DFT results

cubic titanium trialuminide
functional: PBEsol+DMFT
maximum long-time d-shell magnetic moment in the paramagnetic phase: 0.155 μ_B
largest instantaneous d-electron local moment: 1.656 μ_B
quasiparticle mass renormalisation: 1.129

rhombohedral MgBaC2O6 (R-3, no. 148)
functional: MACE-MPA-0+D3(BJ) (machine-learned potential)
incompressibility: 70 GPa
experimental value: MgBaC2O6 (R-3c): bulk modulus = 66.2 GPa (single crystal, single-crystal X-ray diffraction in a diamond-anvil cell)